First-principles data

pyrite-type RuO2 (211); DFT-r2SCAN; surface energy 1.74 J/m²
LaZn10Al (411) (space group I4_1/amd); DFT-r2SCAN; surface energy 1.15 J/m²
CaLu2O4 (space group Fd-3m); r²SCAN0; volume 14.9 Å³ per atom [expt.: CaLu2O4 (Pnma): volume = 13.29 Å³/atom (diffraction)]
Tl2Ba2Mg11Sb2F34 (space group P-1); DFT-r2SCAN; volume 13.2 Å³ per atom
YWMoO6 (space group P312); PBEsol, on the structure from r²SCAN, of the electrons alone, at long wavelengths; refractive index in PBEsol 3.343; birefringence in PBEsol 1.317
2H-BaNiO3 (space group P63/mmc); r²SCAN+U; formation energy -1.88 eV per atom
LiGa6Si (space group Imma); r²SCAN+rVV10; calculated band gap 0.67 eV
ThCoSb (space group F-43m), temperature: 300; derived from AMSET without the carriers' screening of phonons (r²SCAN's bands fitted to HSE06's, with spin-orbit coupling), and from the phonons' Boltzmann equation (r²SCAN); peak figure of merit with holes at 900 K for the lattice scaled from 300 K 2.10
MnIrSn (space group F-43m), (331) surface; DFT-r2SCAN; surface energy 1.41 J/m²
GaGe2Si4As (space group R3m); DFT-r2SCAN; lattice thermal conductivity in its best direction at 300 K by the Boltzmann equation in r2SCAN 49.78 W/(m K)
Cs8Rb3O4 (space group P-3m1); DFT-r2SCAN; contrast of the reflectance between polarisations at 633 nm 5 points
Mo2C (space group Pn-3m); G0W0@r²SCAN; lifetime of electrons at 2 eV by G0W0 3.8 fs; inelastic mean free path of electrons at 2 eV by G0W0 1.2 nm; inelastic mean free path of electrons at 5 eV by G0W0 0.4 nm; lifetime of holes at 2 eV by G0W0 3.5 fs; inelastic mean free path of holes at 2 eV by G0W0 1.0 nm
Rb2CaSnTe4 (space group I-42m); DFT-HSE06; calculated least direct gap 1.96 eV; calculated band gap with spin-orbit coupling 1.71 eV
Be2SiO4 (space group I-42d); DFT-r2SCAN; net magnetic moment 0.00 μB per atom
LiHfS2 (space group P6_3/mmc); r²SCAN, from the Fermi surface; mean plasma frequency in r2SCAN 2.93 eV
SiS2F12 (space group Pnnm); r²SCAN+rVV10; volume 13.1 Å³ per atom
AgAuI2 (space group C2/c); HSEsol; calculated band gap 2.72 eV
Al2CrMoO6 (space group P-3m1); r²SCAN+U; largest atomic moment 2.55 μB; magnetisation 0.35 T; lead of parallel spins over the best other order -79 meV per magnetic atom
Nd2PdPtO5 (space group Pm), temperature: 300; DFT-r2SCAN; lattice thermal conductivity in its best direction at 300 K by the Boltzmann equation in r2SCAN 8.25 W/(m K); mean lattice thermal conductivity with one isotope of each element at 300 K by the Boltzmann equation in r2SCAN 7.00 W/(m K); share of the heat-carrying phonons' scattering that is by four-phonon collisions at 300 K by the Boltzmann equation in r2SCAN 4.6 %; free path beyond which half of the heat is carried at 300 K by the Boltzmann equation in r2SCAN 68.1 nm; lattice thermal conductivity along a at 300 K by the Boltzmann equation in r2SCAN 6.01 W/(m K); lattice thermal conductivity along b at 300 K by the Boltzmann equation in r2SCAN 8.25 W/(m K)
LiLuFeH6 (space group F-43m), temperature: 300, mass of: Lu, mass: 88.9; Boltzmann equation in r²SCAN, with Lu's mass set to 88.9; share of the lattice thermal conductivity that is tunnelling between modes at 300 K by the Boltzmann equation in r2SCAN, with one element's mass changed 2.00 %; share of the heat-carrying phonons' scattering that is by four-phonon collisions at 300 K by the Boltzmann equation in r2SCAN, with one element's mass changed 12.0 %; free path beyond which half of the heat is carried at 300 K by the Boltzmann equation in r2SCAN, with one element's mass changed 37.1 nm; lattice thermal conductivity along a at 300 K by the Boltzmann equation in r2SCAN, with one element's mass changed 7.45 W/(m K); lattice thermal conductivity along b at 300 K by the Boltzmann equation in r2SCAN, with one element's mass changed 7.45 W/(m K); lattice thermal conductivity along c at 300 K by the Boltzmann equation in r2SCAN, with one element's mass changed 7.45 W/(m K)
NiPtSe2Br2 (space group P-3m1), temperature: 300; Boltzmann equation in r²SCAN+rVV10 (remark: without scattering by spins); mean lattice thermal conductivity at 300 K by the Boltzmann equation in r2SCAN 16.21 W/(m K); lattice thermal conductivity in its worst direction at 300 K by the Boltzmann equation in r2SCAN 0.59 W/(m K); ratio of the lattice thermal conductivity in r2SCAN with dispersion forces at 300 K in the best direction to that in the worst 40.7
CsReO4 (space group R3); PBE0; net magnetic moment 0.00 μB per atom
cubic YOF (space group F-43m), temperature: 300; Boltzmann equation in PET-MAD, on a structure that the potential relaxed and DFT didn't; share of the lattice thermal conductivity that is tunnelling between modes at 300 K by the Boltzmann equation in a learned potential 4.00 %; share of the heat-carrying phonons' scattering that is by four-phonon collisions at 300 K by the Boltzmann equation in a learned potential 7.0 %; free path beyond which half of the heat is carried at 300 K by the Boltzmann equation in a learned potential 18.9 nm; lattice thermal conductivity along a at 300 K by the Boltzmann equation in a learned potential 11.70 W/(m K); lattice thermal conductivity along b at 300 K by the Boltzmann equation in a learned potential 11.70 W/(m K); lattice thermal conductivity along c at 300 K by the Boltzmann equation in a learned potential 11.70 W/(m K)
Ti4V5MnFe14Si8 (space group F-43m); DFT-r2SCAN (remark: the magnetic order is undecided); largest atomic moment 1.65 μB; magnetisation 0.07 T; size of the spin polarisation at Fermi level 24 %; lead of parallel spins over the best other order -8 meV per magnetic atom
Sn2OF5 (space group C2); DFT-r2SCAN; root-mean-square Fermi velocity 7.12 10⁵ m/s; plasma frequency along a 3.52 eV; plasma frequency along b 3.01 eV; plasma frequency along c 3.20 eV
NaTaSe2 (space group P63/mmc); DFT-HSE06; formation energy -1.09 eV per atom
Mg2HgZnTe4 (space group I-4); r²SCAN+rVV10; formation energy -0.67 eV per atom
Na3SnBi2 (space group Pmma); r²SCAN+rVV10; volume 27.0 Å³ per atom
Be2SiS4 (space group Pmn2_1); r²SCAN+rVV10; bulk modulus 63 GPa
CaPb2SnTe4 (space group R-3m), (0001) surface; DFT-r2SCAN; surface energy 0.26 J/m²
Be2GeCN4 (space group I-4); DFT-r2SCAN; shear modulus 205 GPa; Young's modulus 486 GPa
wurtzite BAs; evGW0; calculated band gap 2.02 eV [expt.: BAs (zincblende, F-43m): band gap = 1.83 eV (single crystal, UV-Vis transmission)]